crystal; symmetry; system; lab value; theory; formation enthalpy [eV/atom]
Ta₂Se₂S; No. 160; -; -; r2SCAN+rVV10; -1.1
rhombohedral lanthanum oxide fluoride; No. 166; -; formation enthalpy = -1211 kJ/mol (powder, 298 K, oxide melt drop solution calorimetry); r2SCAN+rVV10; -4.1
YScGe₂; No. 59; -; -; r2SCAN; -0.9
YUO4; P4/mmm; -; -; r2SCAN; -3.8
LaYAl₂O₆; No. 14; -; -; r2SCAN; -3.6
Ba₂SrH₆; No. 189; -; -; r2SCAN; -0.6
Ba₂ZnGe₂S₇; No. 113; -; -; r2SCAN; -1.3
Cs₂Ba₂Mg₃(CO₃)₆; No. 148; -; -; HSE06+D3; -2.2
Zr3Pb2H4; I4/mmm; -; -; r2SCAN; -0.4
Re₂Al; No. 139; -; -; PBE; -0.2
KRh₂As₂; No. 139; -; -; r2SCAN+rVV10; -0.7
Th₃Ga₄; No. 115; -; -; PBE; -0.6
ZrSnSe3; Pnma; -; -; r2SCAN+rVV10; -1.1
LaPt₃B; No. 99; -; -; r2SCAN; -1.0
silicon monotelluride; No. 166; -; -; r2SCAN+D4; 0.1
Sc₂Ni₂In; No. 127; -; -; r2SCAN; -0.5
SrAlH₄I; No. 85; -; -; r2SCAN+rVV10; -0.6
rock-salt ZrSe; -; -; -; r2SCAN; -1.2
Gd₂CBr; No. 166; -; -; r2SCAN; -1.1
Ac3Pd2As2; R-3m; -; -; r2SCAN; -1.3
HgZn₂F₆; No. 62; -; -; r2SCAN+rVV10; -2.3
Ba₂Pt₂Cu; No. 64; -; -; r2SCAN; -0.7
CsCo₂Sb₂; No. 139; no spin; -; r2SCAN+rVV10; -0.1
gallium oxide hydroxide; No. 19; -; GaO(OH) (Pnma): formation enthalpy = -705.1 kJ/mol (powder, from solubility measurements and heat-capacity entropy); r2SCAN; -1.7